DFT results

crystal, symmetry, case, functional, remark, result
tetragonal Tm5Pd2Bi, No. 140, -, r2SCAN, -, ρ 10.59 g/cc; energy above the convex hull of competing phases -2 meV atom⁻¹; total density of states (TDOS) at EF 0.60 per eV per atom
orthorhombic Zr2AlGe, No. 38, -, LDA, -, net magnetic moment μ 0.00 μB/atom
orthorhombic Nb3Os2CuSn3, No. 44, -, r2SCAN, -, bulk modulus 161 GPa
orthorhombic InSnF3, No. 19, -, r2SCAN, -, calculated Eg 2.21 eV
tetragonal LaSI (lanthanum sulfide iodide), No. 129, -, r2SCAN+D4, -, heat of formation -2.22 eV per atom
monoclinic KZr2Se4 (001), No. 10, -, PBE, -, E_vac − EF 1.35 eV
fourfold vacancy beside Ge in ZrO2 at Δμ(O) = −3 eV, -, -, "Our DFT code (r2SCAN, Freysoldt)", -, optical depth of the first trapped electron 3.38 eV; U parameter of the defect centre -0.983 eV
monoclinic BaBeS2, No. 15, -, r2SCAN+rVV10, -, heat of formation -1.80 eV per atom
"doped AlGaAs2 layer (d = 1.55 µm, N = 1·10¹⁵ cm⁻³)", -, -, "PBE bands matched to HSE06, with golden-rule ionisation and PBE phonon scattering in an energy-diffusion equation", -, field giving 10⁴ impact ionizations per hole per centimeter 0.412 MV/cm
fcc lanthanum trihydride, -, -, PBE, -, volume 10.8 Å^3/atom
behierite (tantalum borate), -, -, r2SCAN, -, heat of formation -2.93 eV per atom
monoclinic CaTiBr6, No. 5, -, rev-vdW-DF2, -, net magnetic moment μ 0.00 μB/atom
tetragonal BaNiS2 (110), No. 129, spin-paired calculation, PBE, -, γ_surf 0.39 J m⁻²
monoclinic KLaGeSe4, No. 4, -, DD-RSH-CAM with spin-orbit coupling, -, calculated DD-RSH-CAM Eg(min. direct) − Eg(fundamental) 0.09 eV
"GaSb, doped with 10^20.4 cm⁻³ Be, grown at 700 °C with anion share 0.8", -, -, VASP (PBEsol with hybrid band edges), -, log₁₀(p/cm⁻³) 20.40; EA − EV 0.0101 eV; log₁₀(solubility/cm⁻³) 20.04; supersaturation expressed as a chemical potential difference 0.214 eV
"GaSb:Zn ([Zn] = 10^19.6 cm⁻³, growth temperature 600 °C, anion share 0.5)", -, -, VASP (PBEsol with hybrid band edges), "in holes, at the solubility limit", log₁₀ of the upper limit on doping in cm⁻³ 20.22
vacant four-coordinate lattice site next to Sc in HfO2 at a chemical potential offset Δμ(O) = −2 eV, -, -, HSE06, -, first-electron lattice relaxation energy E_rel 1.26 eV; optical depth of the first trapped electron 3.35 eV
hexagonal Y3Zr7Si6, No. 189, -, r2SCAN, -, net magnetic moment μ 0.00 μB/atom
monoclinic NdThP3Se, No. 11, -, "the Hubbard-I limit (on PBEsol, with multiplets scaled to measurement)", -, valence of the f ion in the Hubbard-I limit 3; valence-band-to-f charge-transfer energy in the Hubbard-I approximation 2.9 eV
monoclinic MgSnI4 (40-1), No. 12, -, vdW-DF-cx, -, γ_surf 0.19 J m⁻²
orthorhombic TlAlSi2As4, No. 46, -, HSE06+D3, -, calculated Eg 1.37 eV
orthorhombic NdNiAl (101), No. 62, -, RPBE, -, RPBE-calculated hydrogen adsorption energy ΔE_H* -0.75 eV; RPBE-calculated oxygen adsorption energy ΔE_O* -1.95 eV; ΔE_H* − ΔE_O* (RPBE) 1.20 eV
CdI2-type germanium diiodide (01-13), -, -, optB86b-vdW, -, γ_surf 0.22 J m⁻²
"Cu on Cu(100) at +2% strain, at 410 K and 0.02 ML/s", -, -, PBE, -, diffusion barrier on the terrace 0.589 eV; step-down barrier E_down 0.601 eV
orthorhombic KCuS, No. 62, -, r2SCAN, -, heat of formation -0.87 eV per atom
monoclinic BiBrCl6 (11-2), No. 5, -, vdW-DF3-opt2, -, γ_surf 0.14 J m⁻²
orthorhombic ZrPtAu, No. 63, -, r2SCAN+rVV10, -, heat of formation -0.97 eV per atom
LiBiO3, R-3, "neutral O vacancy, O-rich", r2SCAN, -, E_form 1.22 eV
"HF + O=C(O)C(Cl)(Cl)Cl (210 °C, 500 Pa)", -, -, B3LYP-D3(BJ), "the pressure is the additive's, beside 1,000 Pa of HF", "E_saddle (helper, nitride) -0.45 eV; TS energy of the additive-assisted pathway on oxide 0.22 eV"
tetragonal BaSrSb (001), No. 139, -, r2SCAN+rVV10, -, E_vac − EF 1.55 eV
tetragonal HfPd2Zn, No. 139, -, r2SCAN, -, heat of formation -0.70 eV per atom
"MoS2:Nb ([Nb] = 10^19.4 cm⁻³, growth temperature 675 °C, anion share 0.1)", -, -, VASP (PBEsol with hybrid band edges), -, log₁₀(p/cm⁻³) 18.20; supersaturation expressed as a chemical potential difference -0.0369 eV